Calculated properties

According to r²SCAN, AlBN2 in Pmc21 has a mean atomic volume of 8.0 Å3/atom.
According to GLLB-SC, a sheet of MoO3-II in P21/m (1 layer) has a calculated Eg of 3.23 eV. Experiment gives bulk MoO3 (orthorhombic layered, Pnma) a band gap of 3.0 eV.
According to PBE+D3(BJ)+SOC, tetragonal SrKCl₃ in P4/mbm (remark: doubtful: it includes the strain energy of another functional's geometry) has an enthalpy of formation of -2.53 eV atom⁻¹.
At the LDA level, hexagonal Fe₆ZrSi₅Ge in P6̄m2 (remark: not the ground state) shows a total magnetic moment per atom of 0.48 μB per atom.